DFT results

We ran r²SCAN+rVV10 on the (110) surface of ZnBeSe2 [I-42d] and found that its surface energy is 0.6 J/m².
We ran HSE06 hybrid DFT on SiTe [Cmc21] and found that its computed band gap is 1.0 eV. Measurements on SiTe (amorphous) find an optical gap of 1.24 eV (mobility edge to mobility edge transition, pump-probe reflectivity).
When Li3AlMo2O6(AsO4)2 [P-1] is calculated with r2SCAN meta-GGA, the net moment is 0.0 μB per atom.
When anti-post-perovskite V3PN is calculated with r2SCAN meta-GGA, the phonon-limited resistivity at 300 K along the best direction in r2SCAN, with any correction for spin-orbit coupling is 52.76 μΩ cm.
We ran r2SCAN meta-GGA on orthorhombic Fe3Ni [Cmmm] and found that its net moment is 2.2 μB per atom.
We ran r2SCAN meta-GGA on CaSiTeO6 [P312] and found that its density is 4.55 g/cm³, its energy above competing phases is 10 meV/atom and its cohesive energy is 5.20 eV/atom.
We ran r²SCAN+rVV10 on monoclinic Zn2Si2SbAs3 [C2] and found that its lattice thermal conductivity in its best direction at 300 K by the Boltzmann equation in r2SCAN is 18.23 W/(m K).
When orthorhombic La4As3S [Cmmm] is calculated with DFT (PBEsol), the resistivity at 300 K of a square wire 8 nm wide is 46.5 μΩ cm.
We ran G0W0@r²SCAN, before the exciton on wurtzite magnesium selenide and found that its computed band gap by G0W0, before the exciton is 4.59 eV.
When orthorhombic LiGaTeS [I2_12_12_1] is calculated with AMSET without the carriers' screening of phonons (r²SCAN's bands fitted to HSE06's, with spin-orbit coupling), the share of polar phonons in the pure crystal's scattering of electrons at 600 K is 95 %, the ratio of the best axis's peak power factor with electrons at 600 K by AMSET to the worst axis's at that doping is 1.5, the peak power factor with electrons at 600 K by AMSET along the best axis is 11.4 μW/(cm K²), the conductivity with 10¹⁹ electrons per cm³ at 600 K by AMSET is 38 S/cm and the mobility with 10¹⁹ electrons per cm³ at 600 K by AMSET is 24 cm²/(V s).
We ran r2SCAN meta-GGA on cubic lanthanum sesquioxide [Ia-3] (remark: without LO-TO splitting) and found that its top optical phonon is 512 cm⁻¹. In the lab, La2O3 (P-3m1) shows a highest zone-centre phonon of 408 cm⁻¹ (single crystal, Raman spectroscopy).
When orthorhombic NbRhSi [Pnma] is calculated with r2SCAN meta-GGA, the bulk modulus is 239 GPa.